Simulation summary

A sheet of ordered GaTe₀.₅Se₀.₅ (P3m1) (number of layers: 3) was studied in PBE0@PBE, where its theoretical band gap equals 1.73 eV. Experimentally, GaTe0.5Se0.5 (alloy, monoclinic, C2/m) has a band gap of 1.8 eV (nanostructure, photoluminescence).
Within Stillinger-Weber (force field), Hg2Zn3SeTe4 (Imm2) is found to have a volume of 29.2 Å³/atom.
PbHfO₃ (P4mm) was studied in DFT (PBEsol), where its volume equals 14.0 Å³/atom. In experiments on PbHfO3 (Pbam), the volume is 14.12 Å³/atom (diffraction).
ordered Hf₀.₅Ti₀.₅Si (P2₁/m) (ε_biaxial = -0.8%, strain plane (001) in the ordered-cell basis) was studied in DFT-LDA (remark: doubtful: the average over energy may be far from the value at the Fermi level itself, and can even change the other way), where its density of states within about 0.4 eV of the Fermi level equals 0.356 states/eV per atom.
Within r2SCAN meta-GGA, the (110) surface of chalcopyrite CuGaSe2 (I-42d) (9.9 Å film) is found to have an electron affinity of 4.00 eV. Experiment gives CuGaSe2 (I-42d) an electron affinity of 4 eV.
Pb₄SnSe₃Te₂ (Cm) was studied in DFT (PBE), where its lattice constant a equals 7.740 Å, its lattice constant b equals 4.475 Å and its lattice constant c equals 18.47 Å.
Cd₃Hg₃Se₂STe₃ (Cm) was studied in DFT (PBEsol), where its mean distance from Se to its 4 nearest neighbours equals 2.688 Å and its mean distance from S to its 4 nearest neighbours equals 2.582 Å.
FeB-type HfSi was studied in DFT (PBE), where its formation energy equals -0.81 eV/atom. Experiment gives HfSi (Pnma) a formation enthalpy of -34 kcal/mol (298 K, listed as formation energy).
Within PET-OMat-S (machine-learned potential), a FeSi-type MnSi(001) slab (thickness t = 4.5 Å) is found to have a surface energy of 2.03 J/m2.
Te_Bi× (site 2 of 2) in SnBi₄Te₇ (P-3m1) (36-atom supercell, referenced to the pure elements) was studied in DFT-LDA, where its formation energy equals 1.14 eV.
Within DFT (PBE), NaBiTe₂ (R3m) is found to have a theoretical widest gap near the Fermi level of 0.918 eV and a theoretical gap between filled and empty levels of 0.918 eV.
ordered Ge₀.₅Si₀.₅P (Cm) was studied in MACE-MPA-0+D3(BJ) (machine-learned potential) (remark: without LO-TO splitting), where its highest zone-center phonon frequency equals 438 cm-1.
Within HSE06@PBE, alpha-NaFeO2-type SrHfN2 (R-3m) is found to have a theoretical band gap of 1.22 eV.
Within PET-OMat-S (machine-learned potential), a TiN(11-20) slab (P-6m2) (thickness t = 7.2 Å) is found to have a surface energy of 2.15 J/m2.
Within DFT (PBE), Cd_Al (4-fold site) in Al₂CTe (R3m) (sublattice concentration 1/32) (remark: doubtful: it includes the strain energy of another functional's geometry) is found to have a substitution energy of 1.27 eV.
YScSi₂O₇ (C2) was studied in DFT (PBEsol), where its theoretical widest gap near the Fermi level equals 4.720 eV and its theoretical gap between filled and empty levels equals 4.720 eV.
Within SevenNet-0+D3(BJ) (machine-learned potential), ordered Hf₀.₅Ti₀.₅NBr₀.₂₅Cl₀.₇₅ (Pm) is found to have a formation energy of -1.80 eV/atom.
Within DFT (PBEsol), SiAl₇ (P4/mmm) (remark: doubtful) is found to have a density of states within about 0.4 eV of the Fermi level of 0.368 states/eV per atom.
Within DFT (PBEsol), a 3R-LaCuO₂(11-20) slab (thickness t = 7.6 Å) is found to have an electron affinity of 1.55 eV.
The (100) surface of CdZn2S2Se (I-4m2) (9.9 Å film) was studied in DFT (PBEsol), where its theoretical smallest direct gap equals 1.712 eV.
The (110) surface of CoAuSb4 (P2/m) (6.3 Å film) was studied in DFT (PBEsol), where its theoretical band gap equals 0.00 eV.
Within DFT (PBEsol), an InBi(10-10) slab (P6₃/mmc) (thickness t = 10.8 Å) is found to have a work function of 4.47 eV.
Within DFT (PBE), substitutional vanadium on the W site in ordered W₀.₅Mo₀.₅O₃ (P4mm) (sublattice concentration 1/4) (remark: doubtful: the cell's symmetry or starting geometry may have kept it from a lower structure) is found to have a net spin moment of the cell of 0.108 μB and a largest spin moment on one atom of 0.007 μB.
Within HSEsol, Sb substituting for Te in WMoS3Te (P3m1) (1 in 4) is found to have a theoretical widest gap near the Fermi level of 0.627 eV and a theoretical gap between filled and empty levels of 0.000 eV.
Within r2SCAN meta-GGA, an orthorhombic MgSiN₂(010) slab (Pna2₁) (thickness t = 12.9 Å) is found to have an electron affinity of 2.11 eV.
ordered K₂Se₁.₅S₁.₅ (P1) was studied in DFT (PBE) (remark: doubtful), where its hole mass (harmonic mean over directions) equals 1.915 m_e.
Within MS2, a MgO(110) slab (thickness t = 15.0 Å) is found to have an ionization energy of 4.76 eV. Measurements on MgO (Fm-3m) find an ionisation energy of 9.1 eV (UPS).
Within revPBE+D3(BJ), Sn_As in Al₆AsP₂Sb₃ (Cm) (sublattice concentration 1/4) (remark: doubtful: it includes the strain energy of another functional's geometry) is found to have a substitution energy of 1.44 eV.
Cl_Se (next to 1 Pt and 2 Zr) in a sheet of ZrPtS₂Se₂ (8.33% Cl doping) was studied in DFT (PBEsol) (remark: doubtful), where its net spin moment of the cell equals 0.480 μB and its largest spin moment on one atom equals 0.056 μB.
Within DFT (PBEsol), the (010) surface of NiTi (P21/m) (11.9 Å film) is found to have a surface energy of 2.39 J/m2.
Ag₅Pb₂O₆ (P-31m) was studied in DFT (PBEsol), where its density of states within about 0.4 eV of the Fermi level equals 0.112 states/eV per atom.
Within DFT (PBEsol), Si substituting for P (next to 2 Al and 2 Ga) in Ga4Al4P3As5 (Pm) (1 in 6) is found to have a substitution energy of 1.88 eV.